DFT results

MgBeZn4S6 in #8, [100] axis strained by +2%, remaining dimensions unchanged | DFT (r2SCAN) | computed lowest direct band-gap energy E_dir: 3.189 eV
C22H12Se4 in #2 | HSE06+D3(BJ) | computed lowest direct band-gap energy E_dir: 2.361 eV
C6H8N3S5Re in P-1 | r2SCAN+rVV10 | computed lowest direct band-gap energy E_dir: 1.676 eV
beta1-K2ThF6 | mBEEF | computed lowest direct band-gap energy E_dir: 7.100 eV
C14H10N2 in #14, pressure: 1 GPa | PBEsol+D3 | computed lowest direct band-gap energy E_dir: 2.311 eV
Ga2Te5 in #87 | hybrid DFT (HSE06) | computed lowest direct band-gap energy E_dir: 1.679 eV | directional harmonic mean hole mass ⟨1/m_h*⟩⁻¹: 0.456 m₀ [experiment: Ga2Te5 (I4/m): smallest direct gap = 1.36 eV (film, optical absorption corrected for scattering)]
Li2C2N2TeSe in P3m1 | SCAN0 | computed lowest direct band-gap energy E_dir: 4.895 eV
Lu3InO6 in R-3 | hybrid DFT (HSE06) | computed lowest direct band-gap energy E_dir: 5.122 eV
vacancy-ordered double perovskite Rb2SeBr6, pressure: 2 GPa | mTASK | computed lowest direct band-gap energy E_dir: 2.792 eV
ZrSn2Se3S3 in #146 | PBEsol0 | computed lowest direct band-gap energy E_dir: 2.184 eV
MgLu2SiSe6 in #148 | r2SCANh | computed lowest direct band-gap energy E_dir: 1.520 eV
Al3B3P4As2 in #156 | DFT (PBEsol) (remark: doubtful: the gap is so narrow that the bands may be crossed or inverted) | computed lowest direct band-gap energy E_dir: 0.665 eV